First-principles data

DFT (PBEsol) run on VPd3 (Pm-3m) (remark: not the ground state) finished: total magnetic moment per atom = 0.31 μB per atom
DFT (PBEsol) run on TaTiSi₂ (No. 25) finished: formation enthalpy = -0.46 eV per atom
DFT (PBEsol) run on InGa2Sb3 (R3) finished: atomic volume = 30.5 Å³ per atom
MACE-MPA-0 (machine-learned potential) run on trilayer nickelate Ni₃La₄O₈ finished: atomic volume = 14.4 Å³ per atom; vs measured: volume 13.72 Å³/atom (diffraction)
PBE0@PBE run on Mg₂TlRbF₆ (No. 123), in the RbKMg₂F₆ lattice finished: computed bandgap energy = 6.58 eV
DFT (r2SCAN) run on GeBi2S2Te2 (I-4m2), at 2 GPa finished: atomic volume = 28.8 Å³ per atom
DFT-LDA run on AlGaB₂P₄ (No. 25) (remark: doubtful) finished: density of electronic states g(E) within roughly 0.2 eV on either side of the Fermi level = 0.330 states/eV per atom
WC run on BiSbSe₃ (No. 5) (remark: doubtful: the gap is so narrow that the bands may be inverted) finished: conduction-band effective mass = 0.14 m_e